DFT results

At the DFT (LDA) level, AuMg3Zn2 (Amm2) shows a mean atomic volume of 16.3 Å^3/atom.
According to PET-OMAD-S (machine-learned potential), monoclinic Zr2TaNbO8F2 (P2) (+1.5% isotropic strain within the (001) plane) has a mean atomic volume of 13.4 Å^3/atom.
At the DFT-HSE06 level, trigonal Mg-Pd-Cu compound Mg6Pd2Cu (P-3m1) shows a mean atomic volume of 17.7 Å^3/atom.
According to DFT (LDA), tetragonal Pd-Au-Zn compound Pd3AuZn4 (P4/mmm) has a mean atomic volume of 13.6 Å^3/atom.
At the DFT (LDA) level, cubic Cd-La-Y-Al compound CdLaYAl (F-43m) shows a mean atomic volume of 25.2 Å^3/atom.
According to DFT-r2SCAN, monoclinic K2Na2ZrSe4 (potassium sodium zirconium selenide) (C2/m) has a mean atomic volume of 29.1 Å^3/atom.
At the r2SCAN+D3(BJ) level, hexagonal La-Ag compound LaAg5 (P6/mmm) shows a mean atomic volume of 20.8 Å^3/atom.
According to DFT (LDA), cubic Mo-Ru compound Mo3Ru (Pm-3n) has a mean atomic volume of 14.7 Å^3/atom.
At the DFT-HSE06 level, Tl2AlH5 (P4/mmm) shows a mean atomic volume of 15.9 Å^3/atom.
At the DFT-PBEsol level, tetragonal Ca-Pd compound Ca2Pd (I4/mmm) shows a mean atomic volume of 27.3 Å^3/atom.
At the DFT-r2SCAN level, BeTe (F-43m) shows a mean atomic volume of 22.7 Å^3/atom.
According to DFT-PBEsol, rhombohedral CdBi2HfO6 (cadmium bismuth hafnium oxide) (R3) has a mean atomic volume of 14.5 Å^3/atom.
At the N12 level, trigonal Mn2RuC6As6 (P-31m) shows a mean atomic volume of 20.5 Å^3/atom.
According to DFT-PBEsol, tetragonal Hf2TiSiO8 (I-4m2) has a mean atomic volume of 11.3 Å^3/atom.
According to DFT-PBEsol, Pt5IrSi3 (Amm2) has a mean atomic volume of 14.3 Å^3/atom.
At the DFT-HSE06 level, orthorhombic NbSb2 (niobium antimonide) (Immm) shows a mean atomic volume of 24.1 Å^3/atom. In experiments on NbSb2 (C2/m), the volume is 22.25 Å³/atom (130 K, diffraction).